PET-OMat-S (machine-learned potential) predicts that GaAl2As3 (Pmn21) has a Debye temperature ΘD from the average sound velocity of 359.1 K. r²SCAN+D3(BJ) gives Sr2LuBiO6 (No. 225) a highest Γ-point phonon frequency of the simulation cell of 774.0 cm-1. HSE06 hybrid DFT gives r-BN a computed energy gap of 5.39 eV. In experiments on it, the optical gap is 5.95 eV (3-layer polytype, 8 K, micro-photoluminescence). r2SCAN meta-GGA predicts that AgAlSnTeS3 (No. 1) has an average high-frequency dielectric constant of 6.541 and a zero-frequency electronic refractive index (directional average) of 2.558. DFT-LDA predicts that Ti3AuN (No. 221) has a N(E) within ~0.2 eV of EF of 1.124 states/eV per atom and a highest spin magnetic moment among all atomic sites of 0.000 Bohr magnetons. PET-OMat-S+D3(BJ) (machine-learned potential) predicts that Te2Se (No. 186) has a lowest zone-center optical phonon frequency (negative if imaginary) of 23.80 cm-1. DFT (PBEsol) predicts that LuAgSSe (R-3m) (+3% biaxial strain in the (11-20) plane) has a lowest zone-center optical phonon frequency (negative if imaginary) of 41.10 cm-1. SOGGA gives LuScTe (No. 129) an atomic volume of 22.9 A^3/atom. HSE06 hybrid DFT gives BaMgS2O8 (R-3) (+1.2% biaxial strain in the (10-10) plane) a computed energy gap of 8.04 eV. SCAN gives NaZnP (P63/mmc) an atomic volume of 19.7 A^3/atom. r²SCAN+SOC predicts that HfAlSi (No. 189) (remark: doubtful: it includes the strain energy of another functional's geometry) has a formation energy from the elements of -0.48 eV per atom. DFT-LDA gives ordered Y3ZnAl1.5In0.5 (No. 107) (remark: doubtful: it includes the strain energy of another functional's geometry) a formation energy from the elements of -0.43 eV per atom. r2SCAN meta-GGA predicts that MgCdZnO3 (No. 156) ((0001) in-plane biaxial strain of -0.5%) has a strain energy of 0.452 meV per atom and a half-trace of the in-plane stress tensor (compression negative) of -0.972 GPa. r2SCAN meta-GGA gives stannite Cu2HgGeS4 (No. 121) ((110) in-plane biaxial strain of +1%) a cell parameter a of 5.513 angstrom, a unit-cell edge length c of 10.60 angstrom, a D_calc of 5.449 g/cm^3, an average nearest-neighbor distance ⟨dNN⟩ of 2.312 angstrom, a min. Hg–1NN distance of 2.573 angstrom and a maximum distance from Hg to its first-shell neighbors of 2.579 angstrom. Experiment gives unstrained Cu2HgGeS4 (I-42m) a = 5.48, c = 10.532 Å (powder X-ray diffraction). Experiment gives unstrained Cu2HgGeS4 (stannite, I-42m) a density of 5.53 g/cm³ (300 K, X-ray). r2SCAN meta-GGA predicts that SrBiSbSnO6 (No. 146) (remark: doubtful: the cell is unstable against strain in DFT) has a stiffness matrix element C44 of 18.04 GPa, a νH of 0.219, a polycrystalline longitudinal elastic wave velocity vl of 2.955 km/s, a speed of sound (shear waves, polycrystal) of 1.773 km/s and a Debye temperature ΘD from the average sound velocity of 228.4 K. r²SCAN+D3(BJ) gives Al4Se3S3 (Cm) (+1% uniaxial strain along [001]) a lowest zone-center optical phonon frequency (negative if imaginary) of 55.34 cm-1. LAK gives ordered Ga0.8In0.2Sb (No. 44) a hole effective mass mh* harmonically averaged over directions of 0.077 m0. vdW-DF-cx gives Mg2H2O3 (No. 164) a lowest zone-center optical phonon frequency (negative if imaginary) of 160.4 cm-1. DFT (PBEsol) predicts that CuAl5 (P-62m) has a N(E) within ~0.2 eV of EF of 0.406 states/eV per atom, a direction-averaged Drude plasma frequency of 10.06 eV, an unscreened plasma energy in the basal plane of 9.453 eV, a Drude ħω_p (c-axis component) of 11.17 eV, a directionally averaged resistivity–mean free path product of 6.329 10⁻¹⁶ Ω m² and a resistivity–mean free path product in the basal plane of 6.988 10⁻¹⁶ Ω m². r2SCAN meta-GGA gives AgPtCu (No. 129) (lattice fixed to that of CoPtCu) a N(E) within ~0.2 eV of EF of 0.308 states/eV per atom. TPSS predicts that HfCrSi2C4 (P3m1) has a total magnetic moment per atom of 0.25 Bohr magnetons per atom. TM gives Na2RuBr6 (R-3) a N(E) within ~0.2 eV of EF of 0.464 states/eV per atom, a spin polarisation in the vicinity of the Fermi level of -99.74 % and a highest spin magnetic moment among all atomic sites of 1.409 Bohr magnetons. PET-OMat-S (machine-learned potential) gives Sc2AlN3 (No. 47) (remark: without LO-TO splitting) a top zone-centre optical mode of 720 cm-1. r2SCAN meta-GGA predicts that CrRu2Ga (No. 225) has an atomic volume of 13.2 A^3/atom. r²SCAN0 predicts that Zn2SeTe (R3m) (+3% biaxial strain in the (0001) plane) has a computed direct band gap of 2.434 eV. Experimentally, unstrained ZnSe0.5Te0.5 (alloy, F-43m) has a band gap of 2.3 eV. r2SCAN meta-GGA predicts that Pd6CuAu2Zn3 (No. 65) (under an applied pressure of 10 GPa) has a N(E) within ~0.4 eV of EF of 0.246 states/eV per atom. HSE06 hybrid DFT gives CsAgAsCl6 (No. 5) (+1% axial strain in the [001] direction) an atomic volume of 34.9 A^3/atom. sX-LDA gives InAsS3 (No. 12) (lattice fixed to that of InSbS3) a computed direct band gap of 1.398 eV. GLLB-SC gives Sr2OTe (No. 129) a computed energy gap of 4.15 eV. r²SCAN+D3(BJ)-ATM predicts that SrHgO2 (No. 194) has a formation energy from the elements of -1.88 eV per atom. r2SCAN meta-GGA gives Sr3PdAs4 (No. 71) ((001) in-plane biaxial strain of -1.2%) (remark: without LO-TO splitting) a top zone-centre optical mode of 241 cm-1. revPBE0 predicts that CdB2GeO6 (No. 148) (remark: without LO-TO splitting) has a top zone-centre optical mode of 1252 cm-1.